{"compound": "silicon-I", "method": "DFT (PBEsol)", "Poisson's ratio (Voigt–Reuss–Hill average)": 0.231, "empirically predicted hardness H_V [GPa]": 9.304, "isotropic aggregate V_P [km/s]": 8.696, "aggregate shear-wave velocity V_S [km/s]": 5.145, "Debye temperature from elastic constants [K]": 624.8, "observed": "Poisson's ratio = 0.27 (diamond, single crystal, 300 K), Knoop hardness = 1100 kgf/mm² (298 K), longitudinal speed of sound = 8.99 km/s (single crystal), transverse speed of sound = 5420 m/s (average value), Debye temperature = 640 K (bulk value)"}
{"compound": "YInAlN3", "space_group": "P3m1", "method": "DFT (PBEsol)", "cell parameter a [Å]": 3.231, "length of lattice vector c [Å]": 7.780, "density ρ [g/cm^3]": 6.438, "nearest-neighbor distance averaged over all atoms [Å]": 2.234, "shortest Al–X distance (X in the first shell) [Å]": 2.152, "distance from aluminum to the furthest atom in its first coordination sphere [Å]": 2.181}
{"compound": "SrAl2PbO6", "space_group": "P4/mmm", "method": "MACE-MPA-0 (machine-learned potential)", "atomic volume [A^3/atom]": 11.3}
{"compound": "B2 FeCo", "method": "DFT-LDA", "magnetic moment per atom [μ_B/atom]": 2.16, "observed": "saturation moment per atom = 2.42 μB (magnetization)"}
{"compound": "Hf4TiC2N3", "space_group": "R3m", "system": "+1.5% [0001] uniaxial strain, lateral dimensions fixed", "method": "rSCAN", "density of states within about 0.2 eV of the Fermi energy [states/eV per atom]": 0.253}
{"compound": "Sn6C5", "space_group": "C2/m", "system": "applied [010]–[001] shear of +6.75%", "method": "DFT (PBEsol)", "density of states within about 0.4 eV of the Fermi energy [states/eV per atom]": 0.291, "ΔE vs. the undeformed cell [meV atom⁻¹]": 13.89, "shear stress σ_s [GPa]": 4.291}
{"compound": "Sn2SSe", "system": "atomically thin sheet, +1.2% uniaxial strain along the shortest lattice vector", "method": "SCAN", "remark": "doubtful", "CBM depth below vacuum [eV]": 3.28}
{"compound": "wurtzite GaSb", "space_group": "P63mc", "method": "PBE+D3", "atomic volume [A^3/atom]": 29.6}
{"compound": "LiNbO3-type magnesium metasilicate", "method": "rigid-ion Morse (force field)", "atomic volume [A^3/atom]": 8.9, "observed": "MgSiO3 (Pbca): volume = 10.39 Å³/atom (diffraction)"}
{"compound": "Ag", "space_group": "Im-3m", "method": "SevenNet-0 (machine-learned potential)", "stiffness matrix element C11 [GPa]": 82.34, "stiffness matrix element C12 [GPa]": 92.71, "stiffness matrix element C44 [GPa]": 36.13}
{"compound": "Ga4TeSeS2", "space_group": "P3m1", "system": "(0001) biaxial strain, ε = +1%", "method": "rVV10", "remark": "without LO-TO splitting", "highest optical phonon frequency at Γ [cm⁻¹]": 296}
{"compound": "rutile-type silica", "method": "DFT-LDA", "atomic volume [A^3/atom]": 7.8, "observed": "volume = 7.75 Å³/atom (diffraction)"}
{"compound": "BaAg2GeS4", "space_group": "I-42m", "system": "(001) biaxial strain, ε = +2%", "method": "DFT (PBEsol)", "remark": "doubtful: the gap is so narrow that the bands may be inverted", "m_e* [m_0]": 0.19}
{"compound": "IrCo2NiAl4", "space_group": "Pmmm", "system": "(001) biaxial strain, ε = -2.25%", "method": "DFT (PBEsol)", "cell parameter a [Å]": 2.826, "b-axis length [Å]": 5.619, "length of lattice vector c [Å]": 5.999, "density ρ [g/cm^3]": 8.309, "nearest-neighbor distance averaged over all atoms [Å]": 2.464, "shortest Co–X distance (X in the first shell) [Å]": 2.434}
{"compound": "MnFe2Pt2Ni7", "space_group": "Pmmm", "system": "in the unit cell of MnFe2Co2Ni7", "method": "SCAN", "density of states within about 0.4 eV of the Fermi energy [states/eV per atom]": 0.534, "spin polarisation of the electronic states near the Fermi level [%]": -33.87, "maximum site-projected spin moment [Bohr magnetons]": 3.702}
{"compound": "SnSiO4", "space_group": "F-43m", "method": "DFT (PBEsol)", "Poisson's ratio (Voigt–Reuss–Hill average)": 0.403, "isotropic aggregate V_P [km/s]": 7.322, "aggregate shear-wave velocity V_S [km/s]": 2.951, "Debye temperature from elastic constants [K]": 352.9}
{"compound": "Fe4CoPd2Ni", "space_group": "R3m", "method": "MACE-MPA-0 (machine-learned potential)", "atomic volume [A^3/atom]": 13.0}
{"compound": "Ga3P2As", "space_group": "Imm2", "system": "in the unit cell of In3P2As", "method": "DFT (PBE)", "remark": "doubtful", "Voigt–Reuss–Hill shear modulus [GPa]": 29.95, "Young's modulus (Voigt–Reuss–Hill average) [GPa]": 57.51, "Poisson's ratio (Voigt–Reuss–Hill average)": -0.040, "isotropic aggregate V_P [km/s]": 4.067, "aggregate shear-wave velocity V_S [km/s]": 2.930, "Debye temperature from elastic constants [K]": 312.6}
{"compound": "In2Al4NSb5", "space_group": "P3m1", "system": "pressure: 6 GPa", "method": "MACE-MPA-0 (machine-learned potential)", "atomic volume [A^3/atom]": 25.9}
{"compound": "MgCd3Te4", "space_group": "Cm", "system": "Cm order with 46% unlike pairs", "method": "DFT (PBEsol)", "atomic volume [A^3/atom]": 34.0}
{"compound": "PbZnTe2", "space_group": "P-4m2", "method": "PET-MAD-S 1.6+D3(BJ) (machine-learned potential)", "remark": "without LO-TO splitting", "highest optical phonon frequency at Γ [cm⁻¹]": 162}
{"compound": "Zr3GeO8", "space_group": "I-42m", "system": "(001) biaxial strain, ε = +0.8%", "method": "DFT-LDA", "ΔE vs. the undeformed cell [meV atom⁻¹]": 2.195, "average of the two in-plane principal stresses (tension taken as positive) [GPa]": 4.149}
{"compound": "InAlNSb", "space_group": "R3m", "system": "-1% biaxial strain in the (0001) plane", "method": "r2SCAN meta-GGA", "density of states within about 0.2 eV of the Fermi energy [states/eV per atom]": 0.234}
{"compound": "spinel titanium disulfide", "system": "pressure: 4 GPa", "method": "DFT (PBE)", "atomic volume [A^3/atom]": 18.4, "observed": "TiS2 (C2/m) at ambient pressure: volume = 39.12 Å³/atom (diffraction)"}